DFT results

NdAlGe (I4_1md, tetragonal) by revPBE+D3 => E_form -0.7 eV/atom
Hf2Au (I4/mmm, tetragonal) by PBE => E_form -0.4 eV/atom
inverse Heusler Fe2CoSi (F-43m) by r2SCAN+rVV10 => E_form -0.3 eV/atom
PbVO3Cl (Pnma, orthorhombic) by LAK => E_form -2.2 eV/atom
9R-BaRuO3 (R-3m, rhombohedral) by BLYP => E_form -1.9 eV/atom
chalcopyrite CdSnAs2 (I-42d) by PBE => E_form -0.1 eV/atom; vs measured: formation enthalpy -60.7 kJ/mol
half-Heusler MnNiSb (F-43m, cubic) by r2SCAN+rVV10 => E_form -0.4 eV/atom
L12 PdAu3 (Pm-3m) by PBE+D3 => E_form -0.1 eV/atom; vs measured: PdAu3 (alloy, Fm-3m): formation enthalpy -32 kJ/mol (298 K, direct reaction calorimetry)
RbBa2P5O15 (Pc, monoclinic) by MS2 => E_form -2.5 eV/atom
gamma-Si3N4 (Fd-3m, cubic) by rVV10 => E_form -0.9 eV/atom; vs measured: formation enthalpy -776 kJ/mol (powder, oxide melt drop solution calorimetry)
K2CuNbS4 (Fddd, orthorhombic) by r2SCAN => E_form -1.2 eV/atom
rutile SnO2 (P4_2/mnm, tetragonal) by RPBE => E_form -1.4 eV/atom; vs measured: formation enthalpy -580.8 kJ/mol (298 K, combustion calorimetry)
B1 CeN by MS2 => E_form -1.5 eV/atom; vs measured: formation enthalpy -326 kJ/mol (rock salt)
zircon ErVO4 by revPBE+D3 => E_form -2.9 eV/atom
ScPd (Pm-3m) by r2SCANh => E_form -1.0 eV/atom; vs measured: formation enthalpy -178 kJ/mol (give or take 0.023, by direct synthesis calorimetry)
ErPt3 (Pm-3m, cubic) by OFR2 => E_form -1.1 eV/atom; vs measured: formation enthalpy -370 kJ/mol (give or take 0.019, by direct synthesis calorimetry)
Hg7InS6Cl5 (P-1, triclinic) by LAK => E_form -0.6 eV/atom
VMoO5 (P4/n, tetragonal) by revPBE+D3 (remark: D3 may have made this false) => E_form -2.0 eV/atom
Ti2Ga (P6_3/mmc, hexagonal) by revTPSS => E_form -0.5 eV/atom; vs measured: formation enthalpy -117 kJ/mol, or -0.404 eV per atom (give or take 0.015, by high-temperature direct synthesis calorimetry)
BaSm2Ti4O12 (Pm, monoclinic) by PBE+D3 => E_form -3.3 eV/atom
tolbachite (CuCl2) by SCAN => E_form -0.8 eV/atom; vs measured: formation enthalpy -220.1 kJ/mol (298 K)
O'3-NaNiO2 by r2SCAN => E_form -1.4 eV/atom
ferroelectric Sn2P2S6 by rVV10 => E_form -0.4 eV/atom
cubic Laves phase LaRu2 by PBE+D3 => E_form -0.1 eV/atom